{"compound": "W3Te5S", "space_group": "Cm", "method": "LDA", "calculated VBM–CBM gap [eV]": 0.77}
{"compound": "MgZnTe2", "space_group": "Cm", "method": "HSE06@PBE", "calculated VBM–CBM gap [eV]": 2.19}
{"compound": "Ga1 In1 Se2", "space_group": "P3m1", "system": "2D form, layer count 3", "method": "HSE06+D3(BJ)", "calculated VBM–CBM gap [eV]": 1.55}
{"compound": "O3 Sc2", "space_group": "R-3", "method": "PBEsol", "calculated VBM–CBM gap [eV]": 4.11, "experimental value": "O3 Sc2 (cubic, Ia-3): band gap 6.0 eV"}
{"compound": "Hf1 S1 Se1", "space_group": "P2/m", "system": "2D form, layer count 2", "method": "HSE06@PBE", "calculated VBM–CBM gap [eV]": 1.30}
{"compound": "Ba2 O6 Ti1 Zr1", "space_group": "P4mm", "method": "PBEsol", "calculated VBM–CBM gap [eV]": 2.33, "experimental value": "Ba2 O6 Ti1 Zr1 (alloy, Pm-3m): band gap 3.3 eV (diffuse reflectance)"}
{"compound": "Ge1 Sn1 (0001) surface", "space_group": "P-6m2", "system": "H-passivated thin film, t = 14.1 Å", "method": "LDA", "calculated VBM–CBM gap [eV]": 0.00}
{"compound": "rock-salt ScP", "method": "AM05", "calculated VBM–CBM gap [eV]": 0.00, "experimental value": "band gap 1.1 eV (p to d gap)"}
{"compound": "Bi1 S3 Sb1", "space_group": "Cm", "method": "GW (G₀W₀@PBE)", "calculated VBM–CBM gap [eV]": 1.35}
{"compound": "Ge1 O4 Ti1 (100) surface", "space_group": "Pmn21", "system": "7.3 Å thick", "method": "PBEsol", "calculated VBM–CBM gap [eV]": 1.64}
{"compound": "Al3 As2 In3 P4", "space_group": "Cm", "method": "PBEsol", "calculated VBM–CBM gap [eV]": 1.23}
{"compound": "Cr1 F6 K1 Rb2", "space_group": "Fm-3m", "method": "HSE06", "calculated VBM–CBM gap [eV]": 6.03}
{"compound": "N5 Nb2 Ti3 (001) surface", "space_group": "Immm", "system": "15.2 Å thick", "method": "PBEsol", "calculated VBM–CBM gap [eV]": 0.00}
{"compound": "Ni2 Pd4 Si3 (010) surface", "space_group": "Amm2", "system": "15.9 Å thick", "method": "r2SCAN", "calculated VBM–CBM gap [eV]": 0.00}
{"compound": "Co1 Sn2 (101) surface", "space_group": "I4/mcm", "system": "6.1 Å thick", "method": "r2SCAN", "calculated VBM–CBM gap [eV]": 0.00}
{"compound": "zinc-blende GaAs (110) surface", "space_group": "F-43m", "system": "12.2 Å thick", "method": "HSE06@PBE", "calculated VBM–CBM gap [eV]": 1.41, "experimental value": "bulk GaAs (zincblende, F-43m): band gap 1.4 eV"}